compound	symmetry	system	functional	remark	result	lab value
Zr2CoGa3	P63/mmc	(10-10) surface, 13.5 Å film	HSE06	-	DOS within ~0.2 eV of EF 0.572 states/eV per atom	-
double perovskite Ba2ScSbO6	-	P incorporated on the O sublattice (P_O), 1 out of 24	r²SCAN	-	M_tot per cell 1 μ_B; maximum local spin moment 0.418 μ_B	-
B2 TiRu(110)	Pm-3m	12.9 Å thick film	r²SCAN	-	DOS within ~0.2 eV of EF 0.569 states/eV per atom	-
Sr2Zr3O8(110)	C2/m	5.6 Å thick film	rigid-ion Morse (force field)	-	specific surface energy 1.36 J/m²	-
PbGeSn2Se3Te	Amm2	-	r²SCAN	-	calculated bandgap 0.55 eV	-
KCuS	P6_3/mmc	Ag incorporated on the K sublattice (Ag_K), 1 out of 8	PBEsol+D3(BJ)	doubtful: it includes the strain energy of another functional's geometry	substitution energy 2.69 eV	-
YScCSe(11-20)	R3m	7.1 Å thick film	r²SCAN+rVV10	-	specific surface energy 1.50 J/m²	-
NaCl-type stannous selenide	-	-	r²SCAN	-	volume 27.2 Å3/atom	volume = 27.27 Å³/atom (diffraction)